As measured, GaP (F-43m) has a volume of 20.24 Å³/atom (diffraction).
Task: estimate the MS2 result for GaP (I-4m2).
Answer: average volume per atom 16 A^3/atom

Q: What does HSE06@PBE give for Au3TaS2Te2 (Cmm2) ((010) biaxial strain, ε = -2.4%)?
A: The calculated Eg (direct) is 1.857 eV.

Task: estimate the LDA result for zinc-blende SnGe.
Answer: density ρ 5.718 g cm⁻³, average nearest-neighbor distance 2.623 Å, unit cell dimension a 6.058 Å and average nearest-neighbor distance at the 4-coordinate Sn site 2.623 Å

When SnO2 (P42/mnm) is measured, the volume is 11.92 Å³/atom (diffraction).
Task: estimate the revPBE+D3(BJ) result for SnO2 (Imma).
Answer: average volume per atom 22 A^3/atom

Q: What does LDA give for SiGe (P-6m2)?
A: The average volume per atom is 21 A^3/atom.

Task: estimate the GFN1-xTB (tight binding) result for In2PAs (P-4m2) (+3% (001) biaxial strain, out-of-plane dimension fixed).
Answer: strain energy Es 18.29 meV atom⁻¹ and mean in-plane stress σ∥ (positive = tensile) 3.352 GPa

Q: What does mBJ give for ScBi2FeO6 (R3) (+2% biaxial strain in the (0001) plane)?
A: The net magnetization is 0.5 μB/atom.

Task: estimate the PBE result for La2Y3LuO9 (Cm).
Answer: average volume per atom 15 A^3/atom

Task: estimate the PET-OMat-S (machine-learned potential) result for GaAlAsSb (P3m1) (+1.6% biaxial strain in the (0001) plane).
Answer: lowest zone-centre optic mode frequency (negative when imaginary) 54.86 cm-1

As measured, YAlO3 (orthorhombic, Pnma) has a density of 5.35 g/cm³ (single crystal, undoped).
Q: What does PBE give for cubic perovskite YAlO3?
A: The unit cell dimension a is 3.713 Å, the density ρ is 5.316 g cm⁻³ and the average nearest-neighbor distance is 2.010 Å.

Q: What does LAK give for CaTiMoO6 (P312)?
A: The average electron effective mass is 2.49 mₑ.

Q: What does r2SCAN give for Cd2SeTe (P-4m2)?
A: The ΔEf is -0.6 eV atom⁻¹.

Q: What does PET-OMat-S (machine-learned potential) give for LuGdTe2 (R-3m)?
A: The GH is 20.41 GPa, the Young's modulus E in the Hill approximation is 54.85 GPa, the elastic modulus C11 is 82.82 GPa, the elastic modulus C12 is 33.56 GPa, the elastic modulus C13 is 55.55 GPa and the elastic modulus C33 is 75.64 GPa.

Q: What does LDA give for MoReSn2S8 (Pmm2) (+0.5% axial strain in the [001] direction)?
A: The electronic DOS in a window of about ±0.4 eV centered on the Fermi energy is 0.356 states/eV per atom.

Q: What does PBEsol give for Ru3Co3Al2 (P-6m2)?
A: The density ρ is 8.944 g cm⁻³, the average nearest-neighbor distance is 2.568 Å, the unit cell dimension a is 5.254 Å, the length of lattice vector c is 4.147 Å and the average nearest-neighbor distance at the 12-coordinate Ru site is 2.598 Å.

Task: estimate the rev-vdW-DF2 result for CdI2-type FeBr2 (P-3m1) (+0.5% axial strain in the [11-20] direction).
Answer: ⟨ε⊥⟩ -0.111 %

Q: What does PBEsol give for Ca2ZrTiO6 (P4/mmm) (fixed Pb2ZrTiO6 cell) (remark: doubtful)?
A: The directional harmonic mean hole mass ⟨1/mh*⟩⁻¹ is 1.292 mₑ.

Task: estimate the LDA result for layered LiCoO2 (+1.5% axial strain in the [0001] direction).
Answer: strain energy Es 0.971 meV atom⁻¹ and tension-positive uniaxial stress 3.097 GPa

Task: estimate the PBEsol result for a nanosheet of InSbTe2Se (fixed BiSbTe2Se cell) (remark: doubtful).
Answer: conduction band minimum below the vacuum level 5.1 eV

Q: What does PBE give for HfZrO4 (P-4m2)?
A: The calculated E_gap is 4.3 eV.

Experiment gives Ta (Im-3m) a shear modulus of 70 GPa, a Young's modulus of 185.7 GPa (bcc), a C11 of 262 GPa (single crystal, 298 K) and a C12 of 161 GPa (bcc).
Task: estimate the PBEsol result for Ta (Im-3m).
Answer: electronic DOS in a window of about ±0.2 eV centered on the Fermi energy 1.310 states/eV per atom, mean magnitude of the group velocity on the Fermi surface 6.112 10⁵ m/s, GH 72.49 GPa, Young's modulus E in the Hill approximation 194.9 GPa, elastic modulus C11 288.2 GPa and elastic modulus C12 169.0 GPa

Q: What does r²SCAN+rVV10 give for In2GaFeTe6 (P-6m2)?
A: The electronic DOS in a window of about ±0.2 eV centered on the Fermi energy is 0.441 states/eV per atom, the spin polarization near EF is 4.13 % and the max. atomic spin moment ms is 2.818 μ_B.

Task: estimate the PW91 result for BaAl2HfO6 (Imm2).
Answer: calculated Eg (direct) 3.871 eV

Q: What does PBEsol give for RhPtCu6 (P-6m2) (+2% (10-10) biaxial strain, out-of-plane dimension fixed)?
A: The electronic DOS in a window of about ±0.2 eV centered on the Fermi energy is 0.588 states/eV per atom.

Q: What does r2SCAN give for VFeP2S6 (C2) (at p = 3 GPa)?
A: The net magnetization is 0.1 μB/atom.

Q: What does HSE06@PBE give for InAl3O6 (R3) (+2% (0001) biaxial strain, out-of-plane dimension fixed)?
A: The calculated Eg (direct) is 5.151 eV.

As measured, Al2O3 (Pna21) has a = 4.834, b = 8.31, c = 8.935 Å (diffraction, on the paper's own axes). As measured, unstrained Al2O3 (κ, Pna21) has a density of 3.72 g/cm³.
Task: estimate the r2SCAN result for Al2O3 (Pna21) ((010) biaxial strain, ε = -2.4%).
Answer: unit cell dimension a 4.718 Å, b 8.477 Å, length of lattice vector c 8.718 Å, density ρ 3.885 g cm⁻³, average nearest-neighbor distance 1.784 Å and smallest first-neighbour distance of aluminum 1.728 Å

Task: estimate the r2SCAN result for CsCoCrF7 (Cmcm).
Answer: max. atomic spin moment ms 2.820 μ_B

Task: estimate the SCAN result for SnSiO4 (I41md).
Answer: calculated E_gap 2.8 eV

Q: What does PBE give for InLi3O2 (R-3m)?
A: The density ρ is 2.951 g cm⁻³, the average nearest-neighbor distance is 1.928 Å, the unit cell dimension a is 6.108 Å, the length of lattice vector c is 8.758 Å and the average nearest-neighbor distance at the 2-coordinate Li site is 1.821 Å.

Experiment gives KTa0.5Nb0.5O3 (alloy) at ambient pressure a band gap of 3.6 eV.
Task: estimate the HSE06@PBE result for K2TaNbO6 (Fm-3m) (at p = 5 GPa).
Answer: calculated E_gap 3.8 eV

Q: What does PBEsol give for HfTiNb2N4 (P2/m) (-1% uniaxial strain along [010])?
A: The unit cell dimension a is 5.340 Å, the b is 3.055 Å, the length of lattice vector c is 5.391 Å, the density ρ is 9.354 g cm⁻³, the average nearest-neighbor distance is 2.158 Å and the smallest first-neighbour distance of niobium is 2.189 Å.